Within DFT-PBEsol, Mg2CdZn3O6 (P3m1) (-1.2% biaxial strain in the (11-20) plane) is found to have a lattice parameter along the a axis of 3.031 Å, a lattice constant c of 14.85 Å, a crystallographic density Dx of 6.297 g cm⁻³, a nearest-neighbor distance averaged over all atoms of 2.115 Å, a minimum first-shell coordination distance d_min of Mg of 2.083 Å and a distance from Mg to its farthest first-shell neighbor of 2.120 Å.

tetragonal Hf₂Zr₂NbN₅ (I4/mmm, No. 139) was studied in DFT-PBE, where its lattice parameter along the a axis equals 3.202 Å, its lattice constant c equals 22.79 Å, its crystallographic density Dx equals 9.982 g cm⁻³, its nearest-neighbor distance averaged over all atoms equals 2.245 Å, its minimum first-shell coordination distance d_min of N equals 2.196 Å and its distance from N to its farthest first-shell neighbor equals 2.341 Å.

Within DFT-PBEsol, Li2TaNbO6 (R3) (-1.2% uniaxial strain along [11-20]) is found to have a lattice parameter along the a axis of 5.131 Å, a lattice constant c of 13.84 Å, a crystallographic density Dx of 6.103 g cm⁻³, a nearest-neighbor distance averaged over all atoms of 1.924 Å, a minimum first-shell coordination distance d_min of Ta of 1.901 Å and a distance from Ta to its farthest first-shell neighbor of 2.096 Å.

Within PBE+D3(BJ), Ga4TeSe3 (P3m1) is found to have a lattice parameter along the a axis of 3.853 Å, a lattice constant c of 16.11 Å, a crystallographic density Dx of 5.157 g cm⁻³, a nearest-neighbor distance averaged over all atoms of 2.486 Å, a minimum first-shell coordination distance d_min of Se of 2.498 Å and a distance from Se to its farthest first-shell neighbor of 2.501 Å.

CdRuPBi (R3m) was studied in DFT-PBE, where its lattice parameter along the a axis equals 3.602 Å, its lattice constant c equals 23.64 Å, its crystallographic density Dx equals 8.505 g cm⁻³ and its nearest-neighbor distance averaged over all atoms equals 2.634 Å.

Within r²SCAN+D3(BJ), Mo4SSe7 (Pm) (+2% uniaxial strain along [100]) is found to have a lattice parameter along the a axis of 5.801 Å, a b of 3.269 Å, a lattice constant c of 12.91 Å, a crystallographic density Dx of 6.572 g cm⁻³, a nearest-neighbor distance averaged over all atoms of 2.496 Å and a minimum first-shell coordination distance d_min of Mo of 2.413 Å.

Within DFT-r2SCAN, orthorhombic NbTi₃O₈ (Pmm2, No. 25) (+1.2% biaxial strain parallel to (010)) is found to have a lattice parameter along the a axis of 3.904 Å, a b of 5.995 Å, a lattice constant c of 9.056 Å, a crystallographic density Dx of 2.856 g cm⁻³, a nearest-neighbor distance averaged over all atoms of 1.875 Å and a minimum first-shell coordination distance d_min of Ti of 1.794 Å.

Within DFT (LDA), orthorhombic YAlO₃ (Imma, No. 74) (under 9 GPa pressure) is found to have a lattice parameter along the a axis of 5.077 Å, a b of 7.217 Å, a lattice constant c of 5.153 Å, a crystallographic density Dx of 5.765 g cm⁻³, a nearest-neighbor distance averaged over all atoms of 1.914 Å and an Y-site bond length averaged over the 12 nearest neighbours of 2.570 Å. Experiment gives YAlO3 (Pnma) at ambient pressure a density of 5.37 g/cm³ (298 K, Ce-activated).

trigonal WMoN₂ (P3m1, No. 156) (+0.5% biaxial strain parallel to (0001)) was studied in DFT (LDA), where its lattice parameter along the a axis equals 2.839 Å, its lattice constant c equals 11.31 Å, its crystallographic density Dx equals 12.95 g cm⁻³, its nearest-neighbor distance averaged over all atoms equals 2.142 Å, its minimum first-shell coordination distance d_min of N equals 2.119 Å and its distance from N to its farthest first-shell neighbor equals 2.221 Å.

Si-II (+1% biaxial strain parallel to (001)) was studied in DFT-PBEsol, where its lattice parameter along the a axis equals 4.816 Å, its lattice constant c equals 2.613 Å, its crystallographic density Dx equals 3.077 g cm⁻³, its nearest-neighbor distance averaged over all atoms equals 2.495 Å, its minimum first-shell coordination distance d_min of Si equals 2.495 Å and its distance from Si to its farthest first-shell neighbor equals 2.613 Å. When unstrained Si (cubic, Fd-3m) is measured, the density is 2300 kg/m³.

tetragonal MgPb₄SSe₄ (I4mm, No. 107) was studied in DFT-PBE, where its lattice parameter along the a axis equals 4.312 Å, its lattice constant c equals 30.18 Å, its crystallographic density Dx equals 7.107 g cm⁻³, its nearest-neighbor distance averaged over all atoms equals 2.856 Å, its minimum first-shell coordination distance d_min of Pb equals 2.879 Å and its distance from Pb to its farthest first-shell neighbor equals 3.427 Å.

Within PBE+U, orthorhombic EuCo₃Si₂ (Imma, No. 74) is found to have a lattice parameter along the a axis of 6.794 Å, a b of 9.328 Å and a lattice constant c of 5.377 Å.

tetragonal MnCoPt₃Pd₃ (P-4m2, No. 115) (-3.6% uniaxial deformation along [001]) was studied in DFT-PBE, where its lattice parameter along the a axis equals 3.955 Å, its lattice constant c equals 7.536 Å, its crystallographic density Dx equals 14.35 g cm⁻³, its nearest-neighbor distance averaged over all atoms equals 2.721 Å, its minimum first-shell coordination distance d_min of Mn equals 2.750 Å and its distance from Mn to its farthest first-shell neighbor equals 2.797 Å.

Within rev-vdW-DF2, trigonal Pb₃P₂As₄Cl₄ (P3m1, No. 156) (under 6 GPa pressure) is found to have a lattice parameter along the a axis of 6.110 Å, a lattice constant c of 9.058 Å, a crystallographic density Dx of 6.380 g cm⁻³, a nearest-neighbor distance averaged over all atoms of 2.404 Å, a minimum first-shell coordination distance d_min of Cl of 2.157 Å and a distance from Cl to its farthest first-shell neighbor of 2.594 Å.

Within PBE+D3(BJ), WMo2S4Se2 (Cm) (-1.5% uniaxial strain along [010]) is found to have a lattice parameter along the a axis of 12.46 Å, a b of 3.150 Å, a lattice constant c of 9.627 Å, a crystallographic density Dx of 6.805 g cm⁻³, a nearest-neighbor distance averaged over all atoms of 2.423 Å and a minimum first-shell coordination distance d_min of Mo of 2.387 Å.

rhombohedral MgZnHfSnO₆ (R3, No. 146) (+1.2% uniaxial deformation along [0001]) was studied in DFT-r2SCAN, where its lattice parameter along the a axis equals 5.232 Å, its lattice constant c equals 14.40 Å, its crystallographic density Dx equals 7.047 g cm⁻³, its nearest-neighbor distance averaged over all atoms equals 2.014 Å, its minimum first-shell coordination distance d_min of Mg equals 2.029 Å and its distance from Mg to its farthest first-shell neighbor equals 2.181 Å.

Within DFT-r2SCAN, hexagonal Ca₅ZnO₆ (P-6m2, No. 187) (+1.5% biaxial strain parallel to (0001)) is found to have a lattice parameter along the a axis of 4.008 Å, a lattice constant c of 13.88 Å, a crystallographic density Dx of 3.111 g cm⁻³, a nearest-neighbor distance averaged over all atoms of 2.229 Å, a minimum first-shell coordination distance d_min of Zn of 2.116 Å and a distance from Zn to its farthest first-shell neighbor of 2.314 Å.

Within DFT-PBE, rhombohedral Sn₂SSe (R-3m, No. 166) (under 2 GPa pressure) is found to have a lattice parameter along the a axis of 4.164 Å, a lattice constant c of 20.36 Å, a crystallographic density Dx of 5.678 g cm⁻³, a nearest-neighbor distance averaged over all atoms of 2.923 Å and a Sn-site bond length averaged over the 6 nearest neighbours of 2.943 Å.

SnSi2CGe2 (Imm2) was studied in DFT (LDA), where its lattice parameter along the a axis equals 3.766 Å, its b equals 11.13 Å, its lattice constant c equals 5.324 Å, its crystallographic density Dx equals 4.943 g cm⁻³, its nearest-neighbor distance averaged over all atoms equals 2.101 Å and its minimum first-shell coordination distance d_min of C equals 1.875 Å.

Within DFT-PBEsol, orthorhombic Ge₂SnSiO₈ (Immm, No. 71) is found to have a lattice parameter along the a axis of 5.850 Å, a b of 6.257 Å, a lattice constant c of 6.387 Å, a crystallographic density Dx of 5.967 g cm⁻³, a nearest-neighbor distance averaged over all atoms of 1.851 Å and a minimum first-shell coordination distance d_min of Sn of 2.000 Å.

Within DFT-PBEsol, Co2NiCu (Imm2) is found to have a lattice parameter along the a axis of 2.466 Å, a b of 8.130 Å, a lattice constant c of 4.241 Å, a crystallographic density Dx of 9.379 g cm⁻³, a nearest-neighbor distance averaged over all atoms of 2.452 Å and a minimum first-shell coordination distance d_min of Co of 2.453 Å.

proustite (Ag₃AsS₃) was studied in DFT-PBEsol, where its lattice parameter along the a axis equals 10.63 Å, its lattice constant c equals 8.778 Å, its crystallographic density Dx equals 5.737 g cm⁻³, its nearest-neighbor distance averaged over all atoms equals 2.349 Å, its minimum first-shell coordination distance d_min of As equals 2.301 Å and its distance from As to its farthest first-shell neighbor equals 2.301 Å. When it is measured, a = 10.8, c = 8.69 Å (proustite) and the density is 5.595 g/cm³ (proustite, X-ray density).

A free-standing 2D crystal of TiSe₂ was studied in DFT-PBEsol, where its lattice parameter along the a axis equals 3.460 Å, its nearest-neighbor distance averaged over all atoms equals 2.535 Å and its geometric thickness (center to center of the outermost atoms) equals 3.119 Å.

calcite-type FeBO₃ was studied in PBE+U, where its lattice parameter along the a axis equals 4.672 Å and its lattice constant c equals 14.71 Å. In the lab, it shows a = 4.626, c = 14.493 Å (rhombohedral calcite structure, single crystal).